Simulation summary

cubic YAu₄In [F-43m, No. 216]
functional: RPBE
volume: 21.2 Å³/atom

hexagonal CaHgAs [P6₃/mmc, No. 194]
functional: SevenNet-0 (machine-learned potential)
volume: 24.6 Å³/atom

trigonal FeNi₅ [P-3m1, No. 164], under 2 GPa
functional: EAM (force field)
volume: 10.7 Å³/atom

NaAuF4 [I4/mcm], +1% biaxial strain in the (110) plane
functional: PET-OMat-S (machine-learned potential)
volume: 15.0 Å³/atom
experimental value: unstrained NaAuF4 (I4/mcm): volume 13.90 Å³/atom (diffraction)

trigonal Al₄TeSe₂S [P3m1, No. 156]
functional: SevenNet-l3i5+D3(BJ) (machine-learned potential)
volume: 26.2 Å³/atom

monoclinic ordered GeS₀.₅Te₀.₅ [Pm, No. 6], (100)-plane biaxial strain: -1.6%
functional: PET-OMat-S (machine-learned potential)
volume: 26.1 Å³/atom

Ga2NP [P3m1], at 5 GPa
functional: PBEsol
volume: 14.9 Å³/atom

rhombohedral LaScAl₂O₆ [R32, No. 155]
functional: LAK
volume: 10.5 Å³/atom

orthorhombic LaTaN₂O [Fmmm, No. 69]
functional: PET-MAD-S 1.6 (machine-learned potential)
volume: 13.1 Å³/atom

monoclinic Ga₄Al₃As₇ [Cm, No. 8]
functional: LDA
volume: 22.4 Å³/atom

orthorhombic Nb₂S₅ [Pmmn, No. 59]
functional: PBEsol
volume: 26.9 Å³/atom

trigonal In₂AlAs₃ [P3m1, No. 156]
functional: PBEsol
volume: 26.3 Å³/atom

tetragonal Na₅CoSO₂ [P4/mmm, No. 123], (001)-plane biaxial strain: -1.5%
functional: MACE-MPA-0 (machine-learned potential)
volume: 19.1 Å³/atom
experimental value: unstrained Na5CoSO2 (P4/mmm): volume 18.92 Å³/atom (diffraction)

orthorhombic Ti₃Pt₂CuAl₆ [Imm2, No. 44], (010)-plane biaxial strain: +1%
functional: LDA
volume: 14.7 Å³/atom

B33 ZrNi [Cmcm, No. 63]
functional: PET-MAD-S 1.6 (machine-learned potential)
volume: 16.6 Å³/atom
experimental value: volume 16.65 Å³/atom (diffraction)

fluorite-type LaH2 [Fm-3m], started as I4/mmm
functional: PET-OMat-S (machine-learned potential)
volume: 15.1 Å³/atom
experimental value: volume 15.00 Å³/atom (diffraction)

AuScO3 [C2/c]
functional: SevenNet-0 (machine-learned potential)
volume: 13.3 Å³/atom

tetragonal YSi₂TaO₈ [I-4m2, No. 119]
functional: PBEsol
volume: 11.0 Å³/atom

orthorhombic Ti₂NbVO₈ [Pmmm, No. 47], (100)-plane biaxial strain: +2%
functional: PBEsol
volume: 10.9 Å³/atom

NaGdO2 [I41/amd]
functional: PBE
volume: 14.5 Å³/atom
experimental value: volume 14.28 Å³/atom (diffraction)

cubic PbCaTiSnO₆ [F-43m, No. 216]
functional: PBEsol
volume: 12.5 Å³/atom

hexagonal VN [P6₃mc, No. 186], (0001)-plane biaxial strain: +1%
functional: PET-MAD-S 1.6 (machine-learned potential)
volume: 10.8 Å³/atom
experimental value: unstrained VN (Fm-3m): volume 8.79 Å³/atom (diffraction)

Ni3CuAl4 [R-3m], +1% biaxial strain in the (0001) plane
functional: PBEsol
volume: 12.2 Å³/atom

chalcopyrite CuGaSe₂ [I-42d, No. 122], (001)-plane biaxial strain: +0.8%
functional: PBEsol
volume: 21.7 Å³/atom
experimental value: unstrained CuGaSe2 (I-42d): volume 21.76 Å³/atom (293 K, diffraction)